Computed values

trigonal Al1 F6 Na2 (P$\bar{3}$m1), at a pressure of 15 GPa by DFT (PBEsol) -> volume 9 Å³ per atom
hexagonal Co3 Cu1 (P$\bar{6}$m2), (0001) biaxial strain, ε = +0.8% by PET-OMat-S (machine-learned potential) -> volume 11 Å³ per atom
β1-potassium hexafluorouranate(IV) by PET-OMat-S (machine-learned potential) -> volume 16 Å³ per atom [experiment: volume = 15.49 Å³/atom (diffraction)]
Hg2Pb2SSe3 (P3m1) by r2SCAN meta-GGA -> volume 33 Å³ per atom
orthorhombic Al1 Bi1 Ga2 N4 (Aem2) by r2SCAN meta-GGA -> volume 13 Å³ per atom
monoclinic C$_{2}$H$_{3}$AuClN (P2$_{1}$/m), at a pressure of 1 GPa by HSE06+D3(BJ) -> volume 13 Å³ per atom
orthorhombic Bi2 O2 S1 (Pnnm), at a pressure of 4.5 GPa by PET-OMat-S (machine-learned potential) -> volume 17 Å³ per atom
Mn2CoSn (F-43m), at 10 GPa by r2SCAN meta-GGA -> volume 14 Å³ per atom
rhombohedral O12 Pb1 Sn1 Sr8 (R$\bar{3}$), ε_[11$\bar{2}$0] = +1%, uniaxial by DFT (PBEsol) -> volume 16 Å³ per atom
Ag2BiGaSe4 (P1), Cm order by r2SCAN meta-GGA -> volume 23 Å³ per atom
rhombohedral As4 Hg1 In4 Te1 (R3m) by MACE-MPA-0 (machine-learned potential) -> volume 31 Å³ per atom
cubic Br6 K1 V1 (F$\bar{4}$3m) by LDA+U -> volume 29 Å³ per atom
orthorhombic Cr2 Hf1 N1 (Cmmm) by PET-OMat-S (machine-learned potential) -> volume 12 Å³ per atom
trigonal Al10 Ta1 W1 (P312) by DFT (PBEsol) -> volume 16 Å³ per atom
orthorhombic Be1 Hg2 Te3 (Cmc2$_{1}$) by r2SCAN meta-GGA -> volume 30 Å³ per atom
rhombohedral Cr3 Nb2 Ru1 (R$\bar{3}$m) by DFT (PBEsol) -> volume 14 Å³ per atom
Hf2FePtSb2 (I-42d) by r2SCAN meta-GGA -> volume 20 Å³ per atom
hexagonal Co1 Pu2 (P$\bar{6}$2m) by r2SCAN meta-GGA (remark: doubtful: it relaxed to a cell whose proportions differ from the given one's by over 8%) -> volume 22 Å³ per atom
La4AgAuGa4 (Cm) by DFT (PBEsol) -> volume 24 Å³ per atom
tetragonal Pd5 Zn1 (P4/mmm) by DFT (PBEsol) -> volume 14 Å³ per atom
tetragonal Cu2 Pb1 S4 Zn1 (I$\bar{4}$2m) by PET-OMat-S (machine-learned potential) -> volume 21 Å³ per atom
orthorhombic Au3 Ga1 La4 (Pmm2) by DFT (PBEsol) -> volume 27 Å³ per atom
ZnCN2 (P63/mmc) by r2SCAN meta-GGA -> volume 11 Å³ per atom [experiment: ZnCN2 (I-42d): volume = 13.16 Å³/atom (293 K, diffraction)]
scheelite CaWO$_{4}$ by DFT (PBEsol) -> volume 13 Å³ per atom [experiment: volume = 13.04 Å³/atom (298 K, diffraction)]